Computed values

Calculations on trigonal Se with r²SCAN+D3(BJ) (remark: doubtful) yield a lattice parameter a of 4.317 angstrom. When Se (P3221) is measured, a = 4.364, c = 4.959 Å (gray, hexagonal).
With DFT (PBE), we obtain for In$_{6}$Se$_{7}$ in P2$_{1}$/m (+2% [100] uniaxial strain) a lattice parameter a of 9.811 angstrom, a lattice parameter b of 4.128 angstrom, a lattice parameter c of 17.93 angstrom, a theoretical density of 5.787 g cm⁻³, an average nearest-neighbour interatomic distance of 2.758 angstrom and a shortest center-to-vertex distance in the In coordination polyhedron of 2.687 angstrom. Experimentally, In6Se7 (P21/m) has a = 9.433 Å (on the paper's own axes).
With PBE+D3(BJ), we obtain for ReWS2Se2 in P-6m2 a lattice parameter a of 3.156 angstrom, a lattice parameter c of 12.64 angstrom, a theoretical density of 9.018 g cm⁻³ and an average nearest-neighbour interatomic distance of 2.473 angstrom.
With r²SCAN+D3(BJ), we obtain for W2Re2SSe7 in Pm (+1.2% uniaxial strain along [100]) a lattice parameter a of 5.788 angstrom, a lattice parameter b of 3.230 angstrom, a lattice parameter c of 12.97 angstrom, a theoretical density of 9.075 g cm⁻³, an average nearest-neighbour interatomic distance of 2.475 angstrom and a shortest center-to-vertex distance in the S coordination polyhedron of 2.360 angstrom.
With DFT (PBE), we obtain for K$_{2}$NaGaP$_{2}$ in Ibam (-3% [010] uniaxial strain) a lattice parameter a of 6.733 angstrom, a lattice parameter b of 14.19 angstrom, a lattice parameter c of 6.481 angstrom, a theoretical density of 2.498 g cm⁻³, an average nearest-neighbour interatomic distance of 2.804 angstrom and a shortest center-to-vertex distance in the P coordination polyhedron of 2.475 angstrom. Experimentally, K2NaGaP2 (Ibam) has a = 6.613, b = 14.49, c = 6.401 Å (diffraction, on the paper's own axes). Experimentally, unstrained K2NaGaP2 (orthorhombic, Ibam) has a density of 2.521 g/cm³ (X-ray density).
Calculations on ordered GeS$_{0.5}$Se$_{1.5}$ in C2 (+0.8% [001] uniaxial strain) with DFT (PBE) yield a lattice parameter a of 11.08 angstrom, a lattice parameter b of 6.094 angstrom, a lattice parameter c of 6.000 angstrom, a theoretical density of 3.980 g cm⁻³, an average nearest-neighbour interatomic distance of 2.332 angstrom and a shortest center-to-vertex distance in the Ge coordination polyhedron of 2.266 angstrom.
Calculations on Hf$_{4}$WSi$_{5}$ in R$\bar{3}$m (at a pressure of 9 GPa) with DFT (r2SCAN) yield a lattice parameter a of 3.656 angstrom, a lattice parameter c of 44.72 angstrom, a theoretical density of 9.991 g cm⁻³, an average nearest-neighbour interatomic distance of 2.570 angstrom, a shortest center-to-vertex distance in the Hf coordination polyhedron of 2.613 angstrom and a largest Hf–ligand distance in the first coordination shell of 2.619 angstrom.
Calculations on In$_{4}$Al$_{2}$P$_{3}$As$_{3}$ in Pmm2 (biaxially strained by -1% in the (001) plane) with DFT (PBEsol) yield a lattice parameter a of 4.082 angstrom, a lattice parameter b of 4.100 angstrom, a lattice parameter c of 17.70 angstrom, a theoretical density of 4.658 g cm⁻³, an average nearest-neighbour interatomic distance of 2.489 angstrom and a shortest center-to-vertex distance in the P coordination polyhedron of 2.403 angstrom.